DFT results

- H2Sb2HfO6 [P-3m1]: DFT-LDA calculated smallest direct gap 2.793 eV
- MoSeTe [R3m], +1.2% equibiaxial strain in (0001): r²SCAN calculated smallest direct gap 1.358 eV
- Sr2TiSnO6 [P4/mmm], on the lattice of Ba2TiSnO6: DFT-LDA calculated smallest direct gap 2.842 eV
- WS2, sheet: DFT-LDA calculated smallest direct gap 1.801 eV
- ScNbO4 (scandium niobate) [Cmmm], sheared by +6.75% between the [001] and [100] axes: GGA-PBEsol calculated smallest direct gap 1.973 eV; vs measured: unstrained ScNbO4 (monoclinic wolframite-type, P2/c): band gap 4.8 eV (powder, UV-vis diffuse reflectance)
- Mg3PAs [Cmme]: GGA-PBE calculated smallest direct gap 0.673 eV
- cubic perovskite rubidium zinc fluoride, +1.5% equibiaxial strain in (111): PW91 calculated smallest direct gap 4.649 eV
- anatase HfO2 [I41/amd], +3.6% shear strain between [110] and [001]: HSE06@PBE calculated smallest direct gap 6.582 eV; vs measured: unstrained HfO2 (monoclinic, P21/c): smallest direct gap 5.61 eV (powder, 300 K, diffuse reflectance)
- InAsO4 (indium arsenate) [P3_121]: HSE06@PBE calculated smallest direct gap 4.308 eV
- InGa5N6 [Cm]: HSE06@PBE calculated smallest direct gap 2.421 eV
- Y2ScAlO6 [P-6m2], +1% equibiaxial strain in (0001): GW (G0W0@PBEsol) calculated smallest direct gap 5.552 eV
- Pb3Ti2SnO9 [P4/mmm], at 6 GPa: r²SCAN calculated smallest direct gap 2.091 eV
- ZrWO5 [Pm], +1% biaxial strain in the (001) plane: PBE0@PBE calculated smallest direct gap 3.311 eV
- ordered Sn0.75Ge0.25O [Cm]: r2SCAN0 calculated smallest direct gap 3.502 eV
- ordered Ga0.6Al0.4P [R3m]: PBE+D3(BJ) calculated smallest direct gap 1.700 eV
- ScTlS2 [P6_3/mmc], -2% equibiaxial strain in (10-10): GGA-PBEsol calculated smallest direct gap 1.256 eV